Simulation summary

InAl5N5P (space group Cm), neutral N vacancy (site 3 of 5), 36-atom cell; hybrid DFT (HSE06); computed maximum bandgap in the neighbourhood of the Fermi energy: 0.617 eV; computed highest occupied to lowest unoccupied eigenvalue gap: 0.000 eV
BaHgSe2 (space group Pmc2_1), point defect Cd_Hg (3-fold site), 12.5% Cd; r2SCAN+D3(BJ)-ATM; computed maximum bandgap in the neighbourhood of the Fermi energy: 1.211 eV; computed highest occupied to lowest unoccupied eigenvalue gap: 1.211 eV; vs measured: undoped BaHgSe2 (Pmc21): band gap 1.56 eV (optical diffuse reflectance spectroscopy)
ordered In0.5Ga0.5AlS3 (space group C2/c), neutral point defect V_S (next to 1 Al, 1 Ga and 1 In), 40-atom cell; DFT (LDA); computed maximum bandgap in the neighbourhood of the Fermi energy: 1.415 eV; computed highest occupied to lowest unoccupied eigenvalue gap: 1.415 eV
Ca2CdI6 (space group P-31m), neutral point defect V_Ca, 27-atom cell; HSE06+D3(BJ); computed maximum bandgap in the neighbourhood of the Fermi energy: 1.956 eV; computed highest occupied to lowest unoccupied eigenvalue gap: 1.073 eV; M_tot per cell: 2 μB; highest spin moment of any atom: 0.398 μB
NiAs-type BaO (space group P63/mmc), Br substituting for O, 4.17% Br; hybrid DFT (HSE06); computed maximum bandgap in the neighbourhood of the Fermi energy: 3.788 eV; computed highest occupied to lowest unoccupied eigenvalue gap: 0.000 eV; vs measured: undoped BaO (Fm-3m): band gap 3.95 eV
SnPtS3Se (space group Cm), neutral point defect Sn_Pt, 36-atom cell; r2SCAN+D3(BJ)-ATM; computed maximum bandgap in the neighbourhood of the Fermi energy: 0.846 eV; computed highest occupied to lowest unoccupied eigenvalue gap: 0.846 eV
LiSrCuF6 (space group P312), point defect Br_F, 1 in 18; hybrid DFT (HSE06); computed maximum bandgap in the neighbourhood of the Fermi energy: 4.174 eV; computed highest occupied to lowest unoccupied eigenvalue gap: 1.978 eV; M_tot per cell: 6 μB; highest spin moment of any atom: 1.310 μB
InP (indium phosphide), point defect Sc_In, 1 in 16; MS1; computed maximum bandgap in the neighbourhood of the Fermi energy: 1.252 eV; computed highest occupied to lowest unoccupied eigenvalue gap: 1.252 eV; vs measured: undoped InP (zinc blende, F-43m): band gap 1.34 eV (300 K)
AlPSSe3 (space group P1); hybrid DFT (HSE06); computed maximum bandgap in the neighbourhood of the Fermi energy: 2.567 eV; computed highest occupied to lowest unoccupied eigenvalue gap: 2.567 eV
RbZn4P3 (space group R-3m), point defect C_P (4-fold site), 1 in 12; BLYP; computed maximum bandgap in the neighbourhood of the Fermi energy: 0.408 eV; computed highest occupied to lowest unoccupied eigenvalue gap: 0.000 eV
WAlO4 (space group C2/m), point defect Zn_Al, 1 in 8; DFT (PBEsol); computed maximum bandgap in the neighbourhood of the Fermi energy: 0.674 eV; computed highest occupied to lowest unoccupied eigenvalue gap: 0.000 eV
CdI3 (space group C2), neutral Ar interstitial, 32-atom cell; hybrid DFT (HSE06); computed maximum bandgap in the neighbourhood of the Fermi energy: 2.722 eV; computed highest occupied to lowest unoccupied eigenvalue gap: 2.722 eV
SrLa2ZrO6 (space group R3), point defect Ti_Zr, 1 in 4; PBEsol+U; computed maximum bandgap in the neighbourhood of the Fermi energy: 3.924 eV; computed highest occupied to lowest unoccupied eigenvalue gap: 3.924 eV
2H-tin disulfide, point defect Te_Sn, 1 in 9; hybrid DFT (HSE06); computed maximum bandgap in the neighbourhood of the Fermi energy: 1.694 eV; computed highest occupied to lowest unoccupied eigenvalue gap: 1.694 eV; vs measured: undoped SnS2 (P-3m1): band gap 2.2 eV (298 K, direct)
LiNbO2 (lithium niobite) (space group P6_3/mmc), point defect Na_Li, 25% Na; GW (G0W0@HSE06) (remark: doubtful); computed maximum bandgap in the neighbourhood of the Fermi energy: 2.595 eV
K2TlCl3 (space group Immm), neutral point defect K_Tl, 30-atom cell; DFT (r2SCAN); computed maximum bandgap in the neighbourhood of the Fermi energy: 4.592 eV; computed highest occupied to lowest unoccupied eigenvalue gap: 4.592 eV